{"formula": "orthorhombic intermetallic Fe3Ga", "sg": "Immm", "xc": "PBEsol+SOC", "magnetization M [μ_B/atom]": 1.7}
{"formula": "triclinic NaAgI6 (sodium silver iodide)", "sg": "P-1", "xc": "LC-ωPBE", "remark": "doubtful: it relaxed to a cell whose proportions differ from the given one's by over 8%", "calculated electronic band gap [eV]": 5.4}
{"formula": "rhombohedral SnGeSeTe", "sg": "R-3m", "case": "R-3m chemical order, 38% hetero-pairs", "xc": "AM05", "remark": "doubtful: it includes the strain energy of another functional's geometry", "ΔHf [eV atom⁻¹]": -0.3}
{"formula": "monoclinic Ga4Al3InAs6Sb2", "sg": "Cm", "case": "+2.4% [100] uniaxial strain", "xc": "HSE06 hybrid DFT", "calculated Eg (direct) [eV]": 0.925, "hole conductivity effective mass (directional harmonic mean) [m0]": 0.164, "strain energy per atom [meV atom⁻¹]": 5.034, "σ_uniaxial (tensile > 0) [GPa]": 2.555}
{"formula": "Hg3Sn2Se5", "sg": "I4/mmm", "xc": "DFT-LDA", "DOS within ~0.2 eV of EF [states/eV per atom]": 0.266}
{"formula": "tetragonal intermetallic TiNiCu2", "sg": "P4/nmm", "xc": "SCAN", "DOS within ~0.2 eV of EF [states/eV per atom]": 0.437}
{"formula": "orthorhombic intermetallic MoRu2Al6", "sg": "Fmmm", "xc": "vdW-DF3-opt1", "remark": "doubtful: it includes the strain energy of another functional's geometry", "ΔHf [eV atom⁻¹]": -0.4}
{"formula": "triclinic CsSe3 (cesium selenide)", "sg": "P-1", "xc": "DFT (PBEsol)", "mean atomic volume [Å³/atom]": 34}
{"formula": "cubic SrHfO3", "case": "initialized in Pm-3m symmetry", "lab value": "SrHfO3 (Pnma): formation enthalpy -1784 kJ/mol (298 K, Kubaschewski's thermochemical tables)", "xc": "DFT (PBEsol)", "ΔHf [eV atom⁻¹]": -3.5}
{"formula": "orthorhombic intermetallic Mg2Au2Ga", "sg": "Immm", "xc": "WC", "DOS within ~0.2 eV of EF [states/eV per atom]": 0.280}
{"formula": "TiPt2S2Se4", "sg": "P3m1", "xc": "vdW-DF", "calculated electronic band gap [eV]": 0.0}
{"formula": "hexagonal TmAuGe (thulium gold germanide)", "sg": "P6_3mc", "xc": "HSE06 hybrid DFT", "remark": "doubtful: the average over energy may be far from the value at the Fermi level itself, and can even change the other way", "DOS within ~0.2 eV of EF [states/eV per atom]": 0.928, "near-EF spin polarization [%]": -85.96}
{"formula": "NiSbSe4", "sg": "C2/m", "case": "at 2 GPa", "xc": "r²SCAN+rVV10", "mean atomic volume [Å³/atom]": 21}
{"formula": "trigonal Mn2Rh3Sb (manganese rhodium antimonide)", "sg": "P-3m1", "case": "-3% biaxial strain parallel to (0001)", "xc": "DFT (PBEsol)", "remark": "doubtful", "strain energy per atom [meV atom⁻¹]": 30.69}
{"formula": "rhombohedral Sn4SiGe3", "sg": "R3m", "xc": "r²SCAN-L", "DOS within ~0.2 eV of EF [states/eV per atom]": 0.101}
{"formula": "triclinic C18H10F3NO6S4", "sg": "P-1", "case": "pressurized to 1 GPa", "xc": "TM", "calculated electronic band gap [eV]": 1.0}
{"formula": "cubic LaAg7O12 (lanthanum silver oxide)", "sg": "Im-3", "xc": "SevenNet-l3i5 (machine-learned potential)", "ΔHf [eV atom⁻¹]": -0.4}
{"formula": "rhombohedral In3GaPAs3", "sg": "R3m", "case": "pressurized to 4 GPa", "xc": "PET-OMat-S (machine-learned potential)", "mean atomic volume [Å³/atom]": 26}
{"formula": "Mo2Al3", "sg": "I4/mmm", "case": "+2.4% biaxial strain in the (001) plane, other dimensions held", "xc": "r2SCAN meta-GGA", "mean nearest-neighbor separation [Å]": 2.624, "d_min(Al–first shell) [Å]": 2.696, "d_max from Al to its first coordination shell [Å]": 2.943}
{"formula": "Co4Pd3Pt2", "sg": "C2/m", "xc": "r2SCAN meta-GGA", "magnetization M [μ_B/atom]": 1.1}
{"formula": "tetragonal intermetallic Pt5Co2Sn", "sg": "I4/mmm", "xc": "DFT (PBEsol)", "wavenumber of the lowest-lying optical phonon at the Brillouin zone centre (negative if imaginary) [cm-1]": 69.92}
{"formula": "C2H9N4O4P", "sg": "Cc", "case": "at 3 GPa", "lab value": "C2H9N4O4P (Cc) at ambient pressure: volume 9.31 Å³/atom (293 K, diffraction)", "xc": "PET-OMat-S+D3(BJ) (machine-learned potential)", "mean atomic volume [Å³/atom]": 8}
{"formula": "benzene I (C6H6)", "case": "+1.5% biaxial strain parallel to (010)", "lab value": "unstrained C6H6 (Pbca): band gap 7.6 eV (lower end of the quoted range of measured gaps)", "xc": "MN12-SX", "calculated electronic band gap [eV]": 5.2}
{"formula": "rhombohedral Ta2Nb2VC5 (tantalum niobium vanadium carbide)", "sg": "R3m", "case": "-0.75% biaxial strain parallel to (0001)", "xc": "r2SCAN meta-GGA", "remark": "doubtful", "strain energy per atom [meV atom⁻¹]": 2.323}
{"formula": "tetragonal TiCo4Ge3 (titanium cobalt germanide)", "sg": "I4/mmm", "case": "-1.2% biaxial strain parallel to (001)", "xc": "DFT (PBEsol)", "DOS within ~0.2 eV of EF [states/eV per atom]": 0.843, "near-EF spin polarization [%]": -42.46, "largest local magnetic moment (spin contribution) [μB]": 0.639, "strain energy per atom [meV atom⁻¹]": 0.519, "mean in-plane normal stress in the tension-positive convention [GPa]": -0.045}
{"formula": "rhombohedral RbAgF6 (rubidium silver fluoride)", "sg": "R-3", "xc": "DFT (PBEsol)", "remark": "doubtful: two programs disagree under PBEsol", "calculated Eg (direct) [eV]": 1.563}
{"formula": "orthorhombic intermetallic Ca2In", "sg": "Cmcm", "case": "pressurized to 4.5 GPa", "xc": "DFT (PBEsol)", "remark": "doubtful: the cell's symmetry or starting geometry may have kept it from a lower structure", "DOS within ~0.2 eV of EF [states/eV per atom]": 0.784}
{"formula": "monoclinic Ba2BiTaO6", "case": "-1.5% [010] uniaxial strain", "xc": "r2SCAN meta-GGA", "strain energy per atom [meV atom⁻¹]": 1.932, "σ_uniaxial (tensile > 0) [GPa]": -2.430}
{"formula": "C8H5ClP4", "sg": "P-1", "xc": "DFT-LDA", "electron effective mass m* [m0]": 1.79}
{"formula": "rhombohedral As2S2Se", "sg": "R-3m", "case": "+0.75% biaxial strain parallel to (0001)", "lab value": "unstrained As2S2Se (amorphous): optical gap 1.79 eV (298 K, photon energy where absorption coefficient is about 8 cm-1, optical transmission)", "xc": "SOGGA", "calculated electronic band gap [eV]": 0.6}
{"formula": "tetragonal EuCo4P3 (europium cobalt phosphide)", "sg": "P4/mmm", "case": "+1% biaxial strain parallel to (001)", "xc": "r2SCAN meta-GGA", "calculated electronic band gap [eV]": 0.0}
{"formula": "MgAg2TeSe4", "sg": "Cmmm", "xc": "HSE06 hybrid DFT", "remark": "doubtful: it includes the strain energy of another functional's geometry", "E − E(Imma order, 46% unlike pairs) [meV atom⁻¹]": 159.9}